Simulation summary

According to PET-OMAD-S (machine-learned potential), CaScGeH (P-6m2) has a cell volume per atom of 19 Å3/atom.
At the DFT (LDA) level, Ti2CGe MAX phase (P63/mmc) (under 6 GPa) shows a cell volume per atom of 12 Å3/atom.
At the PBE+rVV10L level, sudburyite (PdSb) (P63/mmc) (+1% (0001) biaxial strain) shows a cell volume per atom of 21 Å3/atom. Measurements on unstrained PdSb (P63/mmc) find a volume of 20.10 Å³/atom (diffraction).
According to PET-MAD-S 1.6 (machine-learned potential), SnCdSe2 (P-4m2) has a cell volume per atom of 33 Å3/atom.